DFT results

crystal & space group & method & volume [Å³ per atom] & lab value \\
\hline
Cu2In3 & P-3m1 & r²SCAN & 19 & - \\
As$_{10}$Se$_{3}$ & R$\bar{3}$m, no. 166 & r2SCAN+D4 & 23 & - \\
NiMg$_{6}$O$_{8}$ & Fm$\bar{3}$m, no. 225 & r2SCAN+U & 10 & - \\
ZrSiTe & P4/nmm, no. 129 & r2SCAN+D4 & 23 & volume 21.66 Å³/atom (295 K, diffraction) \\
NiAsO$_{3}$ & R3, no. 146 & r2SCAN+U & 10 & - \\
Mn$_{3}$K$_{2}$Br$_{8}$ & R$\bar{3}$m, no. 166 & r2SCAN+U+rVV10 & 31 & - \\
LiYB12 & Fm-3m & r²SCAN & 10 & - \\
BiNd$_{3}$O$_{6}$ & Ia$\bar{3}$, no. 206 & r²SCAN & 17 & - \\
MgGeO$_{3}$ ilmenite & - & r2SCANh & 10 & volume 9.67 Å³/atom (diffraction) \\
Ga$_{3}$Sr$_{3}$SbSi$_{2}$O$_{14}$ & P321, no. 150 & HSE & 13 & - \\
Ga$_{4}$CdBaO$_{8}$ & Imm2, no. 44 & r2SCANh & 14 & - \\
SnMn$_{2}$MgO$_{6}$ & R3, no. 146 & r²SCAN & 11 & - \\
BaBi2Ta2O9 & Fmm2 & HSE & 14 & BaBi2Ta2O9 (I4/mmm): volume 14.09 Å³/atom (diffraction) \\
Mn3As & Cmcm & r²SCAN & 15 & - \\
Sc$_{2}$TeSe$_{2}$ & Immm, no. 71 & r2SCAN+rVV10 & 27 & - \\
Sn$_{6}$Fe$_{6}$Lu & P6/mmm, no. 191 & r²SCAN & 17 & - \\
GaPr$_{4}$Se$_{3}$ & R$\bar{3}$m, no. 166 & r²SCAN & 28 & - \\
La$_{5}$NaTe$_{8}$ & I$\bar{4}$, no. 82 & GGA-PBEsol & 31 & - \\
pyrite-type CdO$_{2}$ & - & r2SCANh & 12 & - \\
Sr$_{4}$CN$_{4}$ & Pnma, no. 62 & HSE & 19 & volume 18.72 Å³/atom (150 K, diffraction) \\
MAX-phase InZr$_{2}$N & - & r²SCAN & 17 & - \\
Be$_{4}$CdTe$_{5}$ & I$\bar{4}$, no. 82 & r2SCAN+rVV10 & 24 & - \\
Al$_{2}$Nb$_{5}$C$_{3}$ & R$\bar{3}$m, no. 166 & r2SCAN+rVV10 & 14 & - \\
IrUGe & Pnma, no. 62 & r²SCAN & 19 & - \\
Tb$_{2}$SeS$_{2}$ & Immm, no. 71 & r²SCAN & 28 & - \\
FeCu$_{6}$O$_{8}$ & Fm$\bar{3}$m, no. 225 & r2SCAN+U & 12 & - \\
hercynite (Al$_{2}$FeO$_{4}$) & - & r²SCAN & 10 & volume 9.69 Å³/atom (diffraction) \\
Ti$_{2}$Ga$_{2}$O$_{7}$ & P2$_{1}$/c, no. 14 & r2SCANh & 12 & - \\
Co$_{4}$Tc$_{3}$Si & I4/mmm, no. 139 & r²SCAN & 12 & - \\
BiAlB$_{2}$O$_{6}$ & R$\bar{3}$, no. 148 & r2SCAN0 & 10 & - \\
ZrGeTe$_{3}$ & Pnma, no. 62 & r2SCAN+rVV10 & 32 & - \\
9R-MnBaO$_{3}$ & R$\bar{3}$m, no. 166 & r²SCAN & 13 & volume 12.93 Å³/atom (diffraction) \\